Computed values

compound	space group	case	experimental value	functional	volume [Å³ per atom]
HfTi3O8	C2/m	+4.5% biaxial strain in the (100) plane	-	GFN1-xTB (tight binding)	10.2
CuSnO2	Pm	-	-	rev-vdW-DF2	13.9
tetragonal Eu2Pd2Sn	P4/mbm, #127	-	-	PBE+U	25.1
orthorhombic tridymite (SiO2)	C2221	-	volume 15.08 Å³/atom (diffraction)	non-SCC DFTB (tight binding)	13.9
Na4ZrCO6	C2	+3% biaxial strain in the (010) plane	-	PET-OMat-S (machine-learned potential)	15.0
tetragonal Ca2TiSiO6	P4/mmm, #123	P4/mmm atomic arrangement with 33% mixed pairs	Ca2TiSiO6 (Fm-3m): volume 10.17 Å³/atom (diffraction)	PET-OMAD-S (machine-learned potential)	10.3
rhombohedral Ga3B2P3Sb2	R3m, #160	under an applied pressure of 2 GPa	-	PET-OMAD-S (machine-learned potential)	18.7
LiBiZr2O6	P4/mmm	-	-	SevenNet-0 (machine-learned potential)	14.2
tetragonal W7Nb	P-4m2, #115	uniaxially strained by +0.8% along [100]	-	GFN1-xTB (tight binding)	17.5
orthorhombic Co3NiSi8	Cmmm, #65	uniaxially strained by +2% along [100]	-	PET-OMat-S (machine-learned potential)	13.0
tetragonal Cs2ZrF4I2	P4/mmm, #123	-	-	PET-MAD-S 1.6 (machine-learned potential)	26.9
tetragonal RhCoAl4	P4/mmm, #123	-	-	LDA	15.3